Simulation summary

Cl6Li2Ti [R-3]
functional: rev-vdW-DF2
remark: without LO-TO splitting
maximum zone-center phonon frequency (no LO-TO splitting): 379 cm⁻¹

HfS3SeZr [P3m1]
functional: r2SCAN+rVV10
remark: without LO-TO splitting
maximum zone-center phonon frequency (no LO-TO splitting): 342 cm⁻¹

alpha-titanium [P6_3/mmc], +3% shear strain between [11-20] and [1-100]
functional: HSE06
remark: without LO-TO splitting
maximum zone-center phonon frequency (no LO-TO splitting): 183 cm⁻¹

Ca3In2O6 [I4/mmm]
functional: HSE06
remark: without LO-TO splitting
maximum zone-center phonon frequency (no LO-TO splitting): 695 cm⁻¹

LiBeP [F-43m]
functional: PBEsol
remark: without LO-TO splitting
maximum zone-center phonon frequency (no LO-TO splitting): 476 cm⁻¹

antifluorite magnesium silicide, at 6 GPa
functional: r²SCAN
remark: without LO-TO splitting
maximum zone-center phonon frequency (no LO-TO splitting): 332 cm⁻¹
experimental value: Mg2Si (Fm-3m) at ambient pressure: highest zone-centre phonon = 267 cm⁻¹ (at 300 K)

V2Ru5Ir [Amm2]
functional: PBEsol
remark: without LO-TO splitting
maximum zone-center phonon frequency (no LO-TO splitting): 252 cm⁻¹

NbZrGe2As2 [P4mm]
functional: optB88-vdW
remark: without LO-TO splitting
maximum zone-center phonon frequency (no LO-TO splitting): 242 cm⁻¹